DFT results

Calculations on a two-dimensional (2D) nanosheet of ordered Zn0.25Cd0.75Se (space group I-42m, No. 121) (layer count 5) with DFT-LDA yield an ionization potential (IP) of 5.84 eV. With AM05, we obtain for a (10-10)-oriented film of gallium(III) phosphide (~10 Å thick) an ionization potential (IP) of 5.11 eV. With HSE06@PBE, we obtain for a 3C-silicon carbide(110) slab (H-capped slab of thickness 4.6 Å) an ionization potential (IP) of 5.88 eV. With GGA-PBE, we obtain for a hexagonal-diamond germanium(0001) slab (space group P63/mmc, No. 194) (H-capped slab of thickness 10.0 Å) an ionization potential (IP) of 4.39 eV. With PBE0@PBE, we obtain for a sheet of Al3GaTe4 an ionization potential (IP) of 5.59 eV. With r²SCAN, we obtain for the (11-20) surface of Ga2AlBAs4 (space group P3m1) (5.8 Å film) an ionization potential (IP) of 5.29 eV. With GGA-PBEsol, we obtain for the (101) surface of ZrO2 (space group P42/nmc) (5.9 Å film) an ionization potential (IP) of 6.66 eV. With r²SCAN, we obtain for a Mg3SSe2(11-20) slab (space group P3m1, No. 156) (d_slab = 6.2 Å) an ionization potential (IP) of 6.14 eV. When the (111) surface of Cu2O (Pn-3m) is measured, the ionisation energy is 5.54 eV (cuprite, simple cubic, (111) face, 300 K, photoemission with 6 eV laser light). Calculations on a cuprite dicopper oxide(111) slab (d_slab = 7.4 Å) with vdW-DF2 yield an ionization potential (IP) of 5.27 eV. With HSE, we obtain for an ordered Sc0.5In0.5N(110) slab (space group P4/mmm, No. 123) (d_slab = 9.1 Å) an ionization potential (IP) of 4.25 eV. In the lab, ZnS (phase not stated) shows an ionisation energy of 7.5 eV (photothreshold). Calculations on a 4H-zinc(II) sulfide(10-10) slab (d_slab = 6.7 Å) with GGA-PBE yield an ionization potential (IP) of 5.94 eV. Calculations on an ordered Sn0.5Si0.5O2(100) slab (space group Pmn21, No. 31) (d_slab = 6.0 Å) with GGA-PBE (remark: doubtful: the cells may differ in a second way, such as a distortion that only some of them made, so their differences needn't come from the stated change) yield an ionization potential (IP) of 7.50 eV.